First-principles data

[r2SCAN+rVV10] Y2O2(O2) (space group C2/m, #12): shear modulus = 42 GPa, Young's modulus = 114 GPa
[DFT (r2SCAN)] Li4GaAl3O8 (space group P1, #1), neutral Ga vacancy (V(Ga)): change of the net moment by a vacancy = 3 μB
[DFT (r2SCAN)] Sc2NiAl4Ge2 (space group I4/mmm, #139): bulk modulus = 105 GPa
[DFT (r2SCAN)] Hf6CN2 (space group P-31m, #162): magnetic moment = 0.00 μB per atom
[HSE06, as a correction to r2SCAN+rVV10] NdRhO3(100) (space group Pnma, #62) (remark: about 1.4 eV less on a face of like energy; 4f levels left out): ionisation energy by HSE06 = 5.34 eV, electron affinity by HSE06 at the most stable face = 2.70 eV
[a Pourbaix diagram (r2SCAN, with tabulated energies of ions and oxides)] TiNb3Al8 (space group P4/mmm), pH: 7: driving force to decompose in water at pH 7 and 0 V = 3.74 eV per atom, share of its atoms other than O and H that dissolve or leave as gas at pH 7 and 0 V = 0.00 %, volume of the solids with oxygen that it turns into at pH 7 and 0 V, over its own = 2.5
[r2SCAN+U] O1-CoO2 (space group P-3m1, #164): density = 4.80 g/cm³
[r2SCAN+rVV10] Sr2AlO3F(001) (space group P4/nmm, #129): semilocal ionisation energy = 3.51 eV, semilocal electron affinity = -0.52 eV
[DFT (r2SCAN)] TiTaOs2(110) (space group Fm-3m, #225): work function = 4.69 eV
[r2SCAN+rVV10] monazite TbPO4 (remark: 4f moments left out): magnetic moment = 0.00 μB per atom
[r2SCAN+rVV10] K2Li3Ba2Al3As6 (space group P-4m2): volume = 23.0 Å³ per atom
[DFT (PBEsol)] ScNi4Si (space group Cmmm), (131) surface, no spin: surface energy = 2.18 J/m²
[r2SCAN+rVV10] Cs2NH2 (space group C2): bulk modulus = 4 GPa
[r2SCAN+rVV10] W2SeS3 (space group P-6m2): formation energy = -0.83 eV per atom
[learned potential, on a structure that it relaxed and DFT didn't] VPt8(301) (space group I4/mmm, #139): adsorption energy of O by a learned potential, on a structure that it relaxed and DFT didn't = -0.11 eV, adsorption energy of CO by a learned potential, on a structure that it relaxed and DFT didn't = -1.55 eV, adsorption energy of O less that of CO by a learned potential, on a structure that it relaxed and DFT didn't = 1.44 eV
[r2SCAN, against HSE06's band edges] Y3InO6 (space group R-3), interstitial Ru: defect's donor level, below the conduction-band bottom = 1.35 eV, defect's deepest level, from the nearer band edge = 1.53 eV, defect's acceptor level, above the valence-band top = 3.85 eV
[r2SCAN+rVV10] K2HgTe (space group Fm-3m, #225): volume = 34.4 Å³ per atom
[DFT (r2SCAN)] Pt7Cu2Zn11 (space group P4/mmm, #123): volume = 13.9 Å³ per atom
[hybrid DFT (HSE06)] wurtzite InN: calculated band gap = 0.71 eV; vs measured: band gap = 0.7 eV (approximate)
[DFT (r2SCAN)] MgZrTa2N4 (space group P-3m1): bulk modulus = 270 GPa
[DFT (r2SCAN)] Cd2ZnO3(132) (space group Imm2, #44): surface energy = 0.95 J/m²
[DFT (r2SCAN)] KNa2BiTe3(100) (space group P213, #198): surface energy = 0.21 J/m²
[DFT (r2SCAN)] Ba2Pd3PtTl2In2(11-2) (space group Pm, #6): adsorption energy of whole CO2 in r2SCAN = -1.11 eV
[DFT (r2SCAN)] Mg3CdO4 (space group I4/mmm, #139): calculated band gap = 1.96 eV